Simulation summary

| compound | symmetry | case | expt. | functional | remark | result |
|---|---|---|---|---|---|---|
| Ag3Cu2Al3 | R3m, #160 | - | - | PET-MAD-S 1.6 (machine-learned potential) | - | V/N 15 A^3/atom |
| ZrSe3 (zirconium triselenide) | P21/m, #11 | aluminum incorporated on the selenium sublattice (site 2 of 3), site fraction 1/24 | - | r²SCAN+D3(BJ) | - | unit cell dimension a 5.288 Å; lattice constant b 3.759 Å; c-axis length 9.363 Å; average distance from the dopant atom to the nearest neighboring atom 2.353 Å; relative change in mean atomic volume -3.136 % |
| YScO2 | R-3m | neutral Sc vacancy, 28-atom cell | - | r²SCAN+rVV10 | doubtful: the moment doesn't fit the electron count, so bands are partly filled on this k-mesh | total spin moment m_s of the cell 0.556 Bohr magnetons; highest spin moment of any atom 0.018 Bohr magnetons |
| Hg3Zn3Se3STe2 | Cm | - | - | HSE06 | - | mean bond length at the Se site for 4-fold coordination 2.620 Å; mean bond length at the S site for 4-fold coordination 2.492 Å |
| Cr2Rh2C | R-3m, #166 | - | - | HSE06 | - | N(E) within ~0.2 eV of E_F 0.587 states/eV per atom |
| Pd4P | I41/a, #88 | - | Pd4P (amorphous): bulk modulus 160 GPa | PBEsol | - | bulk elastic modulus 185 GPa |
| MnZrS3 | P21/m, #11 | - | - | MACE-MPA-0 (machine-learned potential) | - | V/N 19 A^3/atom |
| RhPt5In2 | Pbam, #55 | neutral platinum vacancy (site 3 of 3), supercell size: 32 atoms, reference: pure elements | - | HSE06 | doubtful: it includes the strain energy of another functional's geometry | formation energy 1.5 eV |
| Mg2In9Sn | P4/mmm | neutral In vacancy (site 4 of 4), 24-atom cell | - | HSE06 | - | N(E) within ~0.4 eV of E_F 0.400 states/eV per atom |
| FrPbSb | C2/m | (110) surface, 8.6 Å film | - | PBEsol | - | surface energy per unit area 0.3 J/m2 |
| Cu2GeSe3 (copper germanium selenide) | P31m, #157 | bismuth incorporated on the germanium sublattice, site fraction 1/6 | - | rMS-RPBEl | doubtful: it includes the strain energy of another functional's geometry | substitution energy -0.1 eV |
| SrRu2Ge2 | I4/mmm, #139 | - | - | r²SCAN-L | doubtful: it includes the strain energy of another functional's geometry | formation enthalpy -0.5 eV/atom |
| Gd3YSc4O12 | Pm, #6 | - | - | PBEsol+SOC | - | total magnetic moment per atom 1.0 μ_B/atom |
| ZnPSeS2 | - | neutral selenium-on-phosphorus antisite defect in a sheet, supercell size: 30 atoms, reference: pure elements | - | PBEsol | doubtful: the cell, or its vacuum, may be too small for this result | formation energy 1.9 eV |
| Zr4NbC4(001) | I4/m, #87 | thickness t = 7.0 Å | - | r²SCAN+SOC | - | work function Φ 3.6 eV |
| ZrCoZn4 | Pmma, #51 | neutral zinc-on-cobalt antisite defect, supercell size: 24 atoms, reference: pure elements | - | r²SCAN+rVV10 | - | formation energy 0.2 eV |
| ZrFeRhGa | F-43m, #216 | neutral zirconium-on-gallium antisite defect, supercell size: 32 atoms, reference: pure elements | - | LDA | doubtful: it includes the strain energy of another functional's geometry | formation energy 0.6 eV |
| Sr8N4O | F-43m, #216 | - | - | PBEsol | - | hole effective mass (harmonic mean over directions) 0.546 m_0; shear modulus (VRH average) 18.12 GPa; VRH Young's modulus 47.96 GPa; C11 57.88 GPa; C12 39.09 GPa |
| TaMo3Se7Te | Cm, #8 | neutral molybdenum vacancy (next to 5 Se and 1 Te), 24-atom supercell | - | r²SCAN+rVV10 | - | average nearest-neighbor outward relaxation at the defect site 0.059 Å; maximum atomic displacement in the host lattice 0.684 Å |
| L12 Fe3Pt | Pm-3m | - | ordered moment 2.7 μB (for Fe) | OFR2 | - | N(E) within ~0.4 eV of E_F 1.053 states/eV per atom; spin polarization near E_F -48.48 %; highest spin moment of any atom 2.734 Bohr magnetons |
| H2Cd2O3 | P-3m1, #164 | 2D form, number of layers: 2 | - | r2SCAN | - | ionisation energy 4.0 eV |
| W8Ir8MnCo15 | Cm | - | - | r2SCAN | - | unit cell dimension a 10.44 Å; lattice constant b 8.494 Å; c-axis length 9.200 Å |
| half-Heusler MgPdSb | - | - | - | r2SCAN | - | N(E) within ~0.4 eV of E_F 0.384 states/eV per atom |
| LiZrRhPb | F-43m, #216 | neutral zirconium vacancy, supercell size: 32 atoms, reference: pure elements | - | TM | doubtful: the cell isn't fully relaxed | formation energy 2.4 eV |
| K8Na3Tl13 | R-3m, #166 | - | a = 11.089, c = 23.154 Å (X-ray diffraction) | r2SCAN | - | unit cell dimension a 11.13 Å; c-axis length 23.38 Å |
| V4Mo(0001) | R-3m, #166 | thickness t = 4.3 Å | - | r²SCAN+SOC | - | N(E) within ~0.2 eV of E_F 1.114 states/eV per atom |
| CoNi4 | R-3m, #166 | neutral cobalt vacancy, in the cobalt-rich limit, using a cell of 35 atoms | - | r2SCAN | doubtful: it includes the strain energy of another functional's geometry | formation energy 1.6 eV |
| Nb2Mo3Si10(001) | Fmmm, #69 | thickness t = 11.4 Å | - | r²SCAN+SOC | - | surface energy per unit area 2.0 J/m2 |
| HgSn3SbAs(010) | P21/m, #11 | thickness t = 8.2 Å | - | BEEF-vdW | - | computed band-gap energy 0.0 eV |
| Ta5TiC5Si | Cm, #8 | oxygen incorporated on the carbon sublattice (site 4 of 5), 10% O doping | - | r2SCAN | - | N(E) within ~0.4 eV of E_F 0.328 states/eV per atom |
| SrPt2InSb(010) | P21/m, #11 | thickness t = 6.8 Å | - | PET-OMat-S (machine-learned potential) | - | surface energy per unit area 0.7 J/m2 |
| Ba2LaTaO6 | R-3, #148 | actinium incorporated on the barium sublattice, site fraction 1/8 | - | HSE06 | - | computed largest eigenvalue gap in the neighborhood of the Fermi level 5.094 eV; computed energy separation between the highest filled and lowest empty states 0.000 eV |